Within HSE06, rock-salt ZrN (Fm-3m) (-1.6% biaxial strain in the (111) plane) (remark: without LO-TO splitting) is found to have a highest Γ-point phonon frequency of 527 cm^-1.

Within r²SCAN, TiGe3C4 (P3m1) is found to have a lowest Γ-point phonon frequency excluding acoustic modes (imaginary reported as negative) of 103.8 cm^-1, a κ_L perpendicular to c at 300 K of 142.1 W/(m·K) and an average lattice thermal conductivity of the isotopically pure crystal at 300 K of 242.0 W/(m·K).

Within HSE06, ordered GaP0.5As0.5 (#156) (+1.12% shear strain between [11-20] and [1-100]) is found to have a lowest Γ-point phonon frequency excluding acoustic modes (imaginary reported as negative) of 43.31 cm^-1.

Within HSE06, TaZnGaAl (#119) (remark: without LO-TO splitting) is found to have a highest Γ-point phonon frequency of 369 cm^-1.

Within TASK, ZrNbSe4 (#119) is found to have a density of states within about 0.2 eV of the Fermi energy of 0.380 states/eV per atom.

In5N3P2 (R3m) was studied in GGA-PBEsol, where its lowest Γ-point phonon frequency excluding acoustic modes (imaginary reported as negative) equals 36.52 cm^-1.

LiAgZnGeTe4 (#82) was studied in MS-PBEl (remark: doubtful: it includes the strain energy of another functional's geometry), where its alloy formation enthalpy from the I-42m parent compounds Li2ZnGeTe4 and Ag2ZnGeTe4 equals -1.315 meV per atom.

Within PBEsol+D3(BJ), In5GaP5As (P3m1) (+1% biaxial strain in the (11-20) plane) is found to have a theoretical band-gap energy of 0.00 eV.

Within HSE06, ordered SnS0.8Te0.2 (#12) (on the lattice of Pb5S4Te) is found to have a theoretical minimum direct band gap of 0.248 eV.

lithium peroxide (LiO) (#12) (-3.6% uniaxial strain along [010]) was studied in HSE06, where its theoretical band-gap energy equals 4.80 eV. Experiment gives unstrained LiO (P63/mmc) an optical gap of 3.0 eV (powder, 295 K, UV/Vis diffuse reflectance).

Within HLE17, ScAl4Sb5 (#82) (remark: doubtful) is found to have an electron effective mass m* of 0.94 m0.

La2CuAl3 (#8) was studied in HSE06, where its density of states within about 0.2 eV of the Fermi energy equals 0.336 states/eV per atom, its G_H equals 44.43 GPa, its E_VRH equals 106.8 GPa, its polycrystalline Poisson's ratio ν (Hill average) equals 0.202, its v_L (polycrystal) equals 4.832 km/s and its transverse sound velocity v_t of the polycrystalline aggregate equals 2.952 km/s.